Simulation summary

Calculations on B2 IrAl in Pm-3m with r2SCAN yield a resistivity at 300 K of 3.3 μΩ cm. Calculations on RbScS2 in R-3m with PET-MAD-S 1.6 (machine-learned potential) yield a volume of 24.4 Å³/atom. In the lab, RbScS2 (R-3m) shows a volume of 23.98 Å³/atom (293 K, diffraction). With LDA, we obtain for purple plague (Al2Au) a density of states within about 0.2 eV of the Fermi level of 0.300 states/eV per atom and a mean Fermi velocity of 10.93 10⁵ m/s. Calculations on B2 PdCu in Pm-3m, no. 221 with PBEsol yield an elastic constant C44 of 107.0 GPa, a Drude plasma energy (mean over directions) of 5.977 eV, a resistivity times mean free path, ρλ (mean over directions) of 8.498 10⁻¹⁶ Ω m² and a Poisson's ratio (Hill average) of 0.369. Calculations on Zn2HgSSe2 in I-4m2, no. 119 with PET-OMat-S (machine-learned potential) yield a volume of 24.6 Å³/atom. With HSE06@PBE, we obtain for GeSiC2 in P-4m2, no. 115 ((100)-plane biaxial strain: -2%) a theoretical smallest direct gap of 2.422 eV. Calculations on zinc blende GaSb in F-43m, no. 216 (at a pressure of 4 GPa) with PBEsol yield a hole mass (harmonic mean over directions) of 0.066 m_e, a shear modulus (Hill average) of 33.24 GPa, a Young's modulus (Hill average) of 86.25 GPa, an elastic constant C11 of 100.9 GPa and an elastic constant C12 of 55.97 GPa. In the lab, GaSb (F-43m) at ambient pressure shows a hole mass of 0.28 m_e and a C12 of 40.4 GPa (single crystal, 298 K, adiabatic). In the lab, GaSb (cubic, F-43m) at ambient pressure shows a C11 of 88.5 GPa (298 K). In the lab, GaSb (zincblende, F-43m) at ambient pressure shows a shear modulus of 35.4 GPa (isotropic polycrystal average) and a Young's modulus of 88 GPa (isotropic polycrystal average). Calculations on B2 RhAl in Pm-3m with PBEsol yield a resistivity at 300 K of 4.4 μΩ cm.